Simulation summary

Ag2FeCuP2O8 (No. 81) was studied in r2SCAN meta-GGA (remark: without LO-TO splitting), where its highest zone-center phonon equals 1029 cm-1. Ti5WFe4 (No. 123) (at 4 GPa) was studied in GGA-PBEsol, where its bulk modulus equals 223 GPa. ScInAl2O6 (No. 164) was studied in PBE0, where its theoretical band gap equals 5.4 eV. Within r2SCAN meta-GGA, Cd2As3I (No. 15) (+2% biaxial strain in the (010) plane, other dimensions held) is found to have a hole mass (harmonic mean over directions) of 0.596 m_e, an energy relative to the unstrained cell of 5.446 meV/atom and a mean in-plane stress, positive in tension of 1.720 GPa. Within r2SCAN meta-GGA, cubic CaSiO3 perovskite (Pm-3m) (-3% uniaxial strain along [001]) is found to have a volume of 9 Å³/atom. Measurements on unstrained CaSiO3 (P-1) find a volume of 12.56 Å³/atom (diffraction). Within SevenNet-0 (machine-learned potential), BaCuMnS3 (No. 11) is found to have a formation energy of -1.0 eV/atom. Nb3Cr (Immm) was studied in r2SCAN meta-GGA, where its formation energy equals 0.1 eV/atom. Rh4NiCu (P3m1) (-0.8% uniaxial strain along [0001]) was studied in GGA-PBEsol, where its lattice constant a equals 2.657 Å, its lattice constant c equals 12.58 Å, its density equals 11.53 g/cm³, its mean distance to the nearest neighbour equals 2.577 Å, its shortest distance from Ni to its first shell of neighbours equals 2.529 Å and its longest distance from Ni to its first shell of neighbours equals 2.657 Å. LaYTa2O8 (I-4) was studied in GGA-PBEsol, where its theoretical band gap equals 4.4 eV. Within HSE06 hybrid DFT, Hf3Si5Ge (C2) (on the lattice of Ti3Si5Ge) is found to have a theoretical band gap of 0.0 eV. Within GGA-PBEsol, HfIr7 (No. 225) is found to have a Poisson's ratio (Hill average) of 0.254, a longitudinal speed of sound in a polycrystal of 5.318 km/s, a transverse speed of sound in a polycrystal of 3.053 km/s and an elastic Debye temperature of 413.7 K. Within HSE06 hybrid DFT, ZnInPTe (No. 160) is found to have a theoretical band gap of 1.3 eV. Mo4CrMn3 (No. 123) (+3% biaxial strain in the (001) plane) was studied in GGA-PBEsol, where its magnetic moment equals 0.3 μB/atom. Within HSE06 hybrid DFT, Ba6Ni5O15 (No. 155) (at 9 GPa) is found to have a theoretical band gap of 2.4 eV. RbCrTe2O8 (No. 147) was studied in LC-ωPBE, where its magnetic moment equals 0.2 μB/atom. Within PET-OMAD-S (machine-learned potential), CuGaF4 (No. 215) (at 4 GPa) is found to have a volume of 14 Å³/atom.